* WMo3S8 [P-6m2]: rev-vdW-DF2 lattice parameter a 3.168 angstrom, cell length c 24.71 angstrom, density ρ 5.629 g/cm3, mean nearest-neighbour (NN) spacing 2.411 angstrom
* WMoS4 [P-6m2], +1.5% (0001) biaxial strain: PBE+D3(BJ) lattice parameter a 3.199 angstrom, cell length c 12.06 angstrom, density ρ 6.341 g/cm3, mean nearest-neighbour (NN) spacing 2.414 angstrom, d_min(S–first shell) 2.411 angstrom, distance from sulfur to the furthest atom in its first coordination sphere 2.417 angstrom
* Ca2CdSnCl8 [P4mm], at 3 GPa: PBE+D3(BJ) lattice parameter a 4.861 angstrom, cell length c 12.64 angstrom, density ρ 3.307 g/cm3, mean nearest-neighbour (NN) spacing 2.663 angstrom, d_min(Ca–first shell) 2.629 angstrom, distance from calcium to the furthest atom in its first coordination sphere 3.438 angstrom
* YTiZr2 [P3m1], -1% (0001) biaxial strain: GGA-PBE lattice parameter a 3.225 angstrom, cell length c 31.22 angstrom, density ρ 5.655 g/cm3, mean nearest-neighbour (NN) spacing 3.072 angstrom, d_min(Zr–first shell) 2.982 angstrom, distance from zirconium to the furthest atom in its first coordination sphere 3.446 angstrom
* PdNi2 [P63/mmc], at a pressure of 2.5 GPa: GGA-PBEsol lattice parameter a 4.113 angstrom, cell length c 4.914 angstrom, density ρ 10.32 g/cm3, mean nearest-neighbour (NN) spacing 2.402 angstrom, d_min(Pd–first shell) 2.375 angstrom, distance from palladium to the furthest atom in its first coordination sphere 2.674 angstrom
* Sb2WO6 [Aea2]: GGA-PBEsol lattice parameter a 5.314 angstrom, lattice parameter b 16.88 angstrom, cell length c 5.420 angstrom, density ρ 7.149 g/cm3, mean nearest-neighbour (NN) spacing 1.938 angstrom, d_min(Sb–first shell) 2.045 angstrom; vs experimental value: Sb2WO6 (tungstibite, P21212): density 6.9 g/cm³ (single crystal)
* TiNiGe2 [Pmn21]: GGA-PBEsol lattice parameter a 3.872 angstrom, lattice parameter b 5.763 angstrom, cell length c 5.131 angstrom, density ρ 7.304 g/cm3, mean nearest-neighbour (NN) spacing 2.443 angstrom, d_min(Ti–first shell) 2.548 angstrom
* PNbS4 [I-4], -1% (001) biaxial strain: GGA-PBEsol lattice parameter a 5.532 angstrom, cell length c 9.558 angstrom, density ρ 2.862 g/cm3, mean nearest-neighbour (NN) spacing 2.165 angstrom, d_min(P–first shell) 2.136 angstrom, distance from phosphorus to the furthest atom in its first coordination sphere 2.136 angstrom
* InGaSb2 [R-3m]: GGA-PBEsol lattice parameter a 4.111 angstrom, cell length c 20.71 angstrom, density ρ 7.035 g/cm3, mean nearest-neighbour (NN) spacing 2.893 angstrom, shortest Ga nearest-neighbor distance 2.849 angstrom
* MoPt2 [Immm], +1.2% (001) biaxial strain: GGA-PBE lattice parameter a 2.813 angstrom, lattice parameter b 4.021 angstrom, cell length c 8.293 angstrom, density ρ 17.21 g/cm3, mean nearest-neighbour (NN) spacing 2.741 angstrom, d_min(Pt–first shell) 2.717 angstrom; vs experimental value: MoPt2 (Immm): a = 2.765, b = 3.938, c = 8.296 Å (diffraction, on the paper's own axes)
* CoAuSi2 [Pmn21], under uniaxial strain of -1.2% in the [100] direction: GGA-PBE lattice parameter a 3.468 angstrom, lattice parameter b 5.511 angstrom, cell length c 5.970 angstrom, density ρ 9.081 g/cm3, mean nearest-neighbour (NN) spacing 2.353 angstrom, d_min(Si–first shell) 2.317 angstrom
* Pb2HfTiS6 [Pmm2]: GGA-PBE lattice parameter a 4.778 angstrom, lattice parameter b 9.491 angstrom, cell length c 5.706 angstrom, density ρ 5.346 g/cm3, mean nearest-neighbour (NN) spacing 2.451 angstrom
* GaAlNAs [P3m1], +1% (0001) biaxial strain: GGA-PBE lattice parameter a 3.645 angstrom, cell length c 17.91 angstrom, density ρ 4.487 g/cm3, mean nearest-neighbour (NN) spacing 2.107 angstrom, d_min(As–first shell) 2.361 angstrom, distance from arsenic to the furthest atom in its first coordination sphere 2.517 angstrom
* ZnAl2 [P-3m1], -1% (0001) biaxial strain: GGA-PBE lattice parameter a 2.797 angstrom, mean nearest-neighbour (NN) spacing 2.797 angstrom, d_min(Zn–first shell) 2.797 angstrom
* Sb [Pm-3m], at 4 GPa: r²SCAN lattice parameter a 3.027 angstrom, density ρ 7.290 g/cm3, mean nearest-neighbour (NN) spacing 3.027 angstrom, d_min(Sb–first shell) 3.027 angstrom, distance from antimony to the furthest atom in its first coordination sphere 3.027 angstrom, volumetric change -5.730 %; vs experimental value: Sb (Pm-3m) at ambient pressure: a = 3.16 Å (diffraction); Sb (metallic, hexagonal, R-3m) at ambient pressure: density 6.684 g/cm³
* HfTiO4 [P-421m], +1.2% (001) biaxial strain: GGA-PBEsol lattice parameter a 4.768 angstrom, cell length c 6.115 angstrom, density ρ 6.938 g/cm3, mean nearest-neighbour (NN) spacing 1.969 angstrom, d_min(O–first shell) 1.931 angstrom, distance from oxygen to the furthest atom in its first coordination sphere 2.084 angstrom; vs experimental value: unstrained HfTiO4 (Pbcn): density 7.21 g/cm³